r²SCAN run on Hf2ZrTiO8 in C2/m, -1.5% isotropic strain within the (001) plane finished: theoretical lowest direct band-gap energy E_dir = 2.970 eV
SevenNet-l3i5 (machine-learned potential) run on MnZnO2 in P3m1, +3% biaxial strain in the (0001) plane finished: atomic volume = 13.6 Å³/atom
PW91 run on ZrTi3NbN5 in I4mm, +3% (001) biaxial strain, out-of-plane dimension fixed finished: theoretical energy band gap = 0.00 eV
MACE-MPA-0 (machine-learned potential) run on LiCuO2 in Cmcm finished: energy difference ΔE with respect to the C2/m phase = 48.60 meV/atom
MS2 run on delta-molybdenum mononitride in P6_3mc, +1.5% [0001] uniaxial strain finished: density of electronic states g(E) within roughly 0.4 eV on either side of the Fermi level = 0.404 states/eV per atom
r²SCAN0 run on cobalt(II) fluoride in P4_2/mnm finished: net spin moment = 0.00 Bohr magnetons per atom
PET-OMat-S (machine-learned potential) run on ScPtSb in F-43m, on the lattice of ScNiSb finished: bulk modulus B = 210 GPa
GGA-PBEsol run on ScNbC2 in R-3m, -3% isotropic strain within the (11-20) plane finished: unit-cell parameter c = 15.31 Å, mass per unit volume = 6.115 g cm⁻³, mean NN distance = 2.173 Å, shortest Sc nearest-neighbour distance = 2.221 Å, longest Sc bond length in the first coordination shell = 2.277 Å, lattice strain Δd/d0 of the (11-20) planes = 1.711 %
GGA-PBEsol run on InBAl2P4 in Pmm2 finished: ΔEf = -0.29 eV atom⁻¹
PET-OMAD-S (machine-learned potential) run on W3NbSi8 in P2/m finished: bulk modulus B = 201 GPa
DFT-LDA run on Al3P2As in Imm2 (remark: doubtful: it includes the strain energy of another functional's geometry) finished: ΔEf = -0.56 eV atom⁻¹
GGA-PBEsol run on SrNdV2O5 in P4/mmm (remark: doubtful: the cells may be in different spin or electronic states, so their differences needn't come from the stated change) finished: net spin moment = 0.38 Bohr magnetons per atom
SevenNet-l3i5+D3(BJ) (machine-learned potential) run on InGaS2 in P-6m2, -1.5% uniaxial strain along [0001] finished: strain energy = 0.827 meV/atom, axial stress under uniaxial loading (tensile positive) = -0.757 GPa
PBE+D3(BJ) run on WReSe2Te2 in P3m1 finished: density of electronic states g(E) within roughly 0.2 eV on either side of the Fermi level = 0.521 states/eV per atom
HSE03 run on MoO3, sheet finished: E_vac − E_CBM = 6.54 eV
RPBE run on SiGe in P3m1 finished: atomic volume = 22.6 Å³/atom
SevenNet-0 (machine-learned potential) run on 3R-copper aluminum oxide finished: atomic volume = 10.2 Å³/atom [experiment: volume 10.04 Å³/atom (diffraction)]
GGA-PBE run on BaSrRu2O6 in Amm2, +1.5% biaxial strain in the (100) plane finished: atomic volume = 13.3 Å³/atom
r²SCAN+D4 run on Cd2SSe in P4/mmm, +1.6% [001] uniaxial strain finished: strain energy = 1.749 meV/atom, axial stress under uniaxial loading (tensile positive) = 1.601 GPa
r²SCAN run on KMgAs in P4/nmm, in the unit cell of KMgSb (remark: without LO-TO splitting) finished: ω_max(Γ) = 268 cm⁻¹
revPBE run on Na2Al2SiSn in P4mm (remark: doubtful) finished: density of electronic states g(E) within roughly 0.2 eV on either side of the Fermi level = 0.178 states/eV per atom
SevenNet-l3i5 (machine-learned potential) run on lanthanum oxide in P-4m2 finished: bulk modulus B = 99 GPa [experiment: La2O3 (P-3m1): bulk modulus 113 GPa (powder, high-pressure equation of state)]
r²SCAN run on Cd3Zn2S3Se2 in Cm, +1.5% [001] uniaxial strain finished: longest Se bond length in the first coordination shell = 2.668 Å, average transverse strain = -0.437 %
r²SCAN run on indium monotelluride in P-6m2, -1.5% isotropic strain within the (0001) plane finished: electron effective mass = 0.34 m0 [experiment: unstrained InTe (tetragonal, I4/mcm): electron mass 0.09 m_e]